Calculations on InTe (space group Fm-3m) (-3% uniaxial strain along [111], other dimensions held) with N12 yield a lowest zone-center optical phonon frequency (negative if imaginary) of 81.18 cm^-1.
With r2SCAN+D4, we obtain for CsRbK₂ZnP₂ (space group R3m) a harmonic mean of the directional hole effective masses of 1.627 m_0.
With TM, we obtain for Zr₃N (zirconium nitride) (space group P6₃22) a theoretical E_g of 0.00 eV.
With DFT (r2SCAN), we obtain for Hf3Si5C8 (space group P3m1) a ΔH_f of -0.18 eV atom⁻¹.
With evGW@r2SCAN, we obtain for ScAlPAs (space group Cm) a theoretical E_g of 2.41 eV.
Calculations on K₃ClI₂ (space group P-3m1) with r2SCANh yield a theoretical lowest direct band-gap energy E_dir of 4.964 eV.
With DFT-PBEsol, we obtain for Ca₄MgSe₅ (calcium magnesium selenide) (space group R-3m) an effective mass of electrons of 0.40 m_0.
Calculations on KCu2NbS4 (space group Ama2) with SevenNet-0 (machine-learned potential) yield a ΔH_f of -0.84 eV atom⁻¹.
Calculations on TaO (tantalum oxide) (space group P4/nmm) (-1.2% uniaxial strain along [001]) with rSCAN yield an average DOS within approximately ±0.2 eV of the Fermi level of 0.614 states/eV per atom and a Fermi-surface average of v_F of 4.144 10⁵ m/s.
With SevenNet-0+D3(BJ) (machine-learned potential), we obtain for SrNiTeO₆ (space group P312) (+3.6% biaxial strain in the (0001) plane) a volume of 13.8 Å^3/atom.
Calculations on MgZnO₂ (magnesium zinc oxide) (space group P4/mmm) with hybrid DFT (HSE06) yield a theoretical lowest direct band-gap energy E_dir of 4.669 eV. Experiment gives MgZnO2 (alloy, P63mc) a band gap of 4.5 eV (film).
Calculations on Zr₆AuAg intermetallic (space group Pm-3) with EAM (force field) yield a speed of sound (longitudinal, polycrystalline) of 3.895 km s⁻¹, an isotropic aggregate V_S of 1.389 km s⁻¹ and a Debye temperature Θ_D from the average sound velocity of 166.3 K.
Calculations on PF₃ (space group Ama2) (at 1 GPa) with DFT (LDA) yield a volume of 14.2 Å^3/atom.
With DFT-PBEsol, we obtain for MgZrN₂ (magnesium zirconium nitride) (space group I4₁/amd) (-2% biaxial strain in the (001) plane) a theoretical lowest direct band-gap energy E_dir of 0.522 eV.
Calculations on MgTe (magnesium telluride) (space group F-43m) with hybrid DFT (HSE06) yield a theoretical lowest direct band-gap energy E_dir of 3.257 eV. Measurements on MgTe (F-43m) find a band gap of 3.5 eV (quoted in the Experimental column of Table 1).
With hybrid DFT (HSE06), we obtain for RbPCl₃F (space group P1) (on the lattice of RbAsCl3F) (remark: without LO-TO splitting) a highest-frequency Γ mode without LO–TO splitting of 816 cm^-1.